cubic Ba₂MgSeO₆ [Fm-3m, no. 225] | HSE06 (remark: without LO-TO splitting) | maximum zone-center phonon frequency (no LO-TO splitting): 704 cm^-1
RbFeF6 [R-3m] | r²SCAN (remark: without LO-TO splitting) | maximum zone-center phonon frequency (no LO-TO splitting): 682 cm^-1
Cu2CdSnSeSTe2 [Cm] | PBEsol (remark: without LO-TO splitting) | maximum zone-center phonon frequency (no LO-TO splitting): 285 cm^-1
orthorhombic Al₄N₃Sb [Pmm2, no. 25] | PET-MAD-S 1.6 (machine-learned potential) (remark: without LO-TO splitting) | maximum zone-center phonon frequency (no LO-TO splitting): 708 cm^-1
cubic VRh [Pm-3m, no. 221] | optPBE-vdW (remark: without LO-TO splitting) | maximum zone-center phonon frequency (no LO-TO splitting): 156 cm^-1
CsCl-type cobalt monosilicide, -1.5% biaxial strain in the (001) plane | HSE06 (remark: without LO-TO splitting) | maximum zone-center phonon frequency (no LO-TO splitting): 292 cm^-1; vs experimental value: unstrained CoSi (P213): highest zone-centre phonon = 420 cm⁻¹ (single crystal, infrared reflectivity)
orthorhombic tridymite (silicon dioxide) [C222₁, no. 20], at 3 GPa | r²SCAN (remark: without LO-TO splitting) | maximum zone-center phonon frequency (no LO-TO splitting): 1272 cm^-1; vs experimental value: SiO2 (P42/mnm) at ambient pressure: highest zone-centre phonon = 966.2 cm⁻¹ (Raman)
α-germanium monotelluride [R3m, no. 160], +2% uniaxial strain along [11-20] | PBEsol (remark: without LO-TO splitting) | maximum zone-center phonon frequency (no LO-TO splitting): 124 cm^-1; vs experimental value: unstrained GeTe (rhombohedral ferroelectric, R3m): highest zone-centre phonon = 127 cm⁻¹ (Raman scattering)
orthorhombic calcium disulfide (CaS₂) [Immm, no. 71] | LC-ωPBE (remark: without LO-TO splitting) | maximum zone-center phonon frequency (no LO-TO splitting): 552 cm^-1
rhombohedral ScTaC₂ [R-3m, no. 166] | PBEsol (remark: without LO-TO splitting) | maximum zone-center phonon frequency (no LO-TO splitting): 715 cm^-1
orthorhombic YInSe₃ [Pnma, no. 62] | r²SCAN (remark: without LO-TO splitting) | maximum zone-center phonon frequency (no LO-TO splitting): 217 cm^-1
K2NiF4-type Rb₂MgF₄, +2% uniaxial strain along [100] | HSE06 (remark: without LO-TO splitting) | maximum zone-center phonon frequency (no LO-TO splitting): 426 cm^-1
rhombohedral SnGe₃ [R-3m, no. 166] | GFN1-xTB (tight binding) (remark: without LO-TO splitting) | maximum zone-center phonon frequency (no LO-TO splitting): 247 cm^-1
rhombohedral MgCd₂CoO₄ [R3m, no. 160] | PET-OMat-S (machine-learned potential) (remark: not the ground state; without LO-TO splitting) | maximum zone-center phonon frequency (no LO-TO splitting): 577 cm^-1
hexagonal Ti₂NbMoN₄ [P-6m2, no. 187] | PBEsol (remark: without LO-TO splitting) | maximum zone-center phonon frequency (no LO-TO splitting): 611 cm^-1
CuAl2-type Ta₂Ni | PET-OMAD-S (machine-learned potential) (remark: without LO-TO splitting) | maximum zone-center phonon frequency (no LO-TO splitting): 311 cm^-1
NaBeAs [P-6m2], on the lattice of NaBeP | PET-OMAD-S (machine-learned potential) (remark: without LO-TO splitting) | maximum zone-center phonon frequency (no LO-TO splitting): 669 cm^-1
antiperovskite Mg₃NBi | r²SCAN (remark: without LO-TO splitting) | maximum zone-center phonon frequency (no LO-TO splitting): 424 cm^-1
rhombohedral CaAl₂TiO₆ [R3, no. 146] | PBEsol (remark: without LO-TO splitting) | maximum zone-center phonon frequency (no LO-TO splitting): 747 cm^-1
monoclinic BeZn₄Se₂Te₃ [Cm, no. 8] | SevenNet-l3i5 (machine-learned potential) (remark: without LO-TO splitting) | maximum zone-center phonon frequency (no LO-TO splitting): 440 cm^-1
cubic TaTiW₂ [Fm-3m, no. 225] | r²SCAN (remark: without LO-TO splitting) | maximum zone-center phonon frequency (no LO-TO splitting): 265 cm^-1
trigonal TiWSSe₃ [P3m1, no. 156] | r2SCAN+D3(BJ) (remark: without LO-TO splitting) | maximum zone-center phonon frequency (no LO-TO splitting): 393 cm^-1
monoclinic InAl₄As₂Sb₃ [Cm, no. 8], +2% uniaxial strain along [010], other dimensions held | HSE06 (remark: without LO-TO splitting) | maximum zone-center phonon frequency (no LO-TO splitting): 339 cm^-1
tetragonal Ta₅Rh [P4/mmm, no. 123] | PET-OMat-S (machine-learned potential) (remark: without LO-TO splitting) | maximum zone-center phonon frequency (no LO-TO splitting): 177 cm^-1
NiAs-type titanium monoselenide, -2% biaxial strain in the (11-20) plane | r²SCAN (remark: without LO-TO splitting) | maximum zone-center phonon frequency (no LO-TO splitting): 283 cm^-1
tetragonal TiPtHg [P4/nmm, no. 129], +2.4% shear strain between [100] and [001] | HSE06 (remark: without LO-TO splitting) | maximum zone-center phonon frequency (no LO-TO splitting): 266 cm^-1
monoclinic Nb₆C₂ON₃ [Cm, no. 8], +2.4% biaxial strain in the (001) plane | r²SCAN (remark: without LO-TO splitting) | maximum zone-center phonon frequency (no LO-TO splitting): 684 cm^-1
Sn2Ge2PAs3 [C2] | PBEsol (remark: without LO-TO splitting) | maximum zone-center phonon frequency (no LO-TO splitting): 332 cm^-1
Fe2Pd2Al [R-3m], on the lattice of Fe2Co2Al | PET-OMat-S (machine-learned potential) (remark: without LO-TO splitting) | maximum zone-center phonon frequency (no LO-TO splitting): 435 cm^-1
D022 niobium trialuminide, -0.5% uniaxial strain along [100] | PET-OMat-S (machine-learned potential) (remark: without LO-TO splitting) | maximum zone-center phonon frequency (no LO-TO splitting): 352 cm^-1
cubic Sr₂RuInO₆ [Fm-3m, no. 225], on the lattice of Sr2RuAlO6 | r²SCAN (remark: without LO-TO splitting) | maximum zone-center phonon frequency (no LO-TO splitting): 1023 cm^-1
Rb2InLuS4 [P2/m] | r²SCAN (remark: without LO-TO splitting) | maximum zone-center phonon frequency (no LO-TO splitting): 290 cm^-1